Calculated properties

Compound & Space group & System & Functional & Cell volume per atom [Å3/atom] & expt. \\
\hline
B$_{5}$AlP$_{5}$As & P3m1 & - & r2SCAN meta-GGA & 13.3 & - \\
Ag$_{3}$AsO$_{4}$ & R3c & ε_[11$\bar{2}$0] = -1%, uniaxial & DFT (PBEsol) & 14.2 & unstrained Ag3AsO4 (P-43n): volume = 14.31 Å³/atom (diffraction) \\
Co2Ni2GeSi & P4mm & - & SevenNet-l3i5 (machine-learned potential) & 11.7 & - \\
In2HfSiO7 & Cm & - & r2SCAN meta-GGA & 13.5 & - \\
Ga$_{2}$Y & P6/mmm & - & MACE-MPA-0 (machine-learned potential) & 21.2 & volume = 21.10 Å³/atom (diffraction) \\
Li$_{4}$BaP$_{2}$ & R$\bar{3}$m & - & HSE06 hybrid DFT & 18.9 & - \\
NiCoZr$_{4}$ & I422 & - & mBEEF & 17.9 & - \\
ZnHg$_{2}$SeTe$_{2}$ & P3m1 & under an applied pressure of 2 GPa & DFT (PBEsol) & 29.3 & - \\
Sc6In2N & Fm-3m & +1.5% biaxial strain in the (111) plane & PET-OMat-S (machine-learned potential) & 21.0 & - \\
BiAuCa & P6$_{3}$/mmc & - & DFT (PBEsol) & 26.3 & BiAuCa (F-43m): volume = 26.80 Å³/atom (diffraction) \\
Ti$_{5}$Ru$_{6}$W & Cmmm & - & MS-PBEl & 14.5 & - \\
InAu$_{3}$Cu$_{3}$Ag & P$\bar{6}$m2 & - & MACE-MPA-0 (machine-learned potential) & 16.5 & - \\
Hg$_{2}$PbSeTe$_{2}$ & P3m1 & under an applied pressure of 2 GPa & vdW-DF3-opt2 & 35.1 & - \\
SrHfN2O8 & P-3 & - & MACE-MPA-0 (machine-learned potential) & 12.1 & - \\
Zn$_{4}$CuCaBaGe$_{3}$ & P$\bar{4}$m2 & - & HSEsol & 19.4 & - \\
AlFeNi2C & P4/mmm & - & r2SCAN meta-GGA & 10.6 & - \\